## NaO (P63/mmc)
HSE06 hybrid DFT results
theoretical VBM–CBM gap: 3.90 eV

## V2Nb3CN4 (P3m1)
PBEsol+DMFT results
theoretical VBM–CBM gap: 0.00 eV

## Ti2CoGa (F-43m)
PBEsol+DMFT results
theoretical VBM–CBM gap: 0.00 eV

## LiNaKCsTe2 (Pmm2)
HSE06 hybrid DFT results
theoretical VBM–CBM gap: 2.81 eV

## Cu2CaS2 (P-3m1)
DD-RSH-CAM results
theoretical VBM–CBM gap: 2.96 eV

## Ca2LaSe3 (Immm)
rVV10 results
theoretical VBM–CBM gap: 0.00 eV

## SnCoO2 (P63/mmc), lattice fixed to that of CrSnO2
BLYP results
theoretical VBM–CBM gap: 0.00 eV

## CdS (P42/mnm)
HSE06 hybrid DFT results
theoretical VBM–CBM gap: 2.29 eV
experimental value: CdS (P63mc): band gap 2.42 eV

## V2ZnO6 (Amm2), +1% equibiaxial strain in (001)
HSE06 hybrid DFT results
theoretical VBM–CBM gap: 3.35 eV
experimental value: unstrained V2ZnO6 (C2/m): band gap 2.09 eV (powder, diffuse reflectance)

## MgSbSe2Br (C2/m)
r2SCAN0 results
theoretical VBM–CBM gap: 3.03 eV

## NaBO2 (Cmc21), -1.5% uniaxial strain along [010]
DD-RSH-CAM results
theoretical VBM–CBM gap: 9.35 eV

## AlB2N3 (Cm), +1% biaxial strain in the (001) plane
PBEsol0 results
theoretical VBM–CBM gap: 4.65 eV

## AlYN2 (P3m1), -1% equibiaxial strain in (10-10)
HSE06 hybrid DFT results
theoretical VBM–CBM gap: 2.91 eV

## Au2BaTe2 (I4/mmm)
r2SCANh results
theoretical VBM–CBM gap: 0.86 eV

## Zn3V2NbTi6 (Cmmm)
AM05 results
theoretical VBM–CBM gap: 0.00 eV

## InSr3O (Pm-3m), -2% equibiaxial strain in (001)
rev-vdW-DF2 results
theoretical VBM–CBM gap: 0.00 eV